First-principles data

compound & symmetry & case & functional & remark & net moment [μB/atom] & measured \\
\hline
NaTbO$_2$ & I4$_1$/amd & - & PBEsol & - & 1.50 & - \\
LuMgTi$_4$Co$_6$ & I4/mmm & - & PBEsol & - & 0.02 & - \\
Fe$_2$Pd$_3$Cu & P4/mmm & same cell size and shape as Fe$_2$Pd$_3$Au & r2SCAN+rVV10 & - & 1.21 & - \\
ZrCoNiGa & Imm2 & - & TM & - & 0.46 & - \\
MnPb$_2$ & I4/mcm & - & optB86b-vdW & - & 0.00 & - \\
Heusler TiCo$_2$Al & Fm-3m & +3.6% (001) biaxial strain, out-of-plane dimension fixed & TASK & doubtful & 0.25 & unstrained TiCo2Al (L2_1, Fm-3m): saturation moment per atom = 0.175 μB \\
MgV$_2$Br$_6$ & C2/m & same cell size and shape as MgV$_2$Cl$_6$ & rVV10 & - & 0.67 & - \\
Cd$_2$MnI$_5$Cl & Cm & uniaxial strain ε = -3% along [100] & LDA+U & - & 0.56 & - \\
Hf$_2$Co$_4$AgAu & I4/mmm & - & LDA+SOC & - & 0.20 & - \\
CoNi3 & R-3m & - & r2SCAN & - & 1.01 & Co0.25Ni0.75 (alloy, fcc, Fm-3m): saturation moment per atom = 0.876 μB (298 K) \\
chromium(IV) oxide & Fm-3m & same cell size and shape as WO$_2$ & r2SCAN+SOC & - & 0.67 & unstrained CrO2 (P42/mnm): saturation moment per atom = 0.667 μB (0 K) \\
GdGa$_3$O$_6$ & R3 & uniaxial strain ε = -1.2% along [0001] & PBEsol+SOC & - & 0.70 & - \\
Fr$_2$MoCuI$_6$ & Fm-3m & at 1 GPa & WC & not the ground state & 0.30 & - \\
ReFeB2 & Amm2 & - & LDA & - & 0.35 & - \\
MgMnSn & P4/nmm & - & LDA & - & 1.02 & - \\
ErNbSi & P4/nmm & - & PBEsol & - & 0.82 & - \\
RhCo4 & R-3m & - & LDA & - & 1.36 & - \\
TiIrCoAl & F-43m & at 8 GPa & r2SCAN+rVV10 & - & 0.25 & - \\
Gd$_2$N & R-3m & - & r2SCAN & - & 5.07 & - \\
cubic Mn$_2$RuSn & F-43m & -1.5% (111) biaxial strain, out-of-plane dimension fixed & r2SCAN+rVV10 & - & 2.00 & - \\
RbOsF$_6$ & R-3m & - & r2SCAN & - & 0.38 & - \\
cubic perovskite SrFeO3 & Pm-3m & +1.5% uniaxial strain along [001] & LDA+U & - & 0.83 & unstrained SrFeO3 (Pm-3m): saturation moment per atom = 0.7 μB (in a saturating field, 4 K, pulsed-field magnetization along [111]) \\
gadolinium oxide fluoride & P4/nmm & - & PBEsol+U & - & 2.33 & - \\
Mn$_2$F$_3$I & Cm & - & HSE06+D3 & not the ground state & 1.67 & - \\
Ni$_4$MnCu$_3$ & Fmm2 & - & PBEsol & - & 0.60 & - \\
CuFeI4 & I-4 & - & r2SCAN & not the ground state & 0.83 & - \\
Ce2BiO2 & I4/mmm & - & WC & - & 0.21 & - \\
Ta$_2$CrMn$_3$ & R-3m & - & vdW-DF-cx & - & 0.42 & - \\
MnCo$_3$Se$_4$ & P-43m & - & PBEsol & - & 0.24 & - \\
Ni$_2$AuAg & Fm-3m & - & LAK & - & 0.29 & - \\
Fe$_3$N$_2$ & I4/mmm & uniaxial strain ε = +0.75% along [100] & WC & not the ground state & 0.00 & - \\
FeIr3Rh & Cm & - & HSE06 & not the ground state & 0.82 & - \\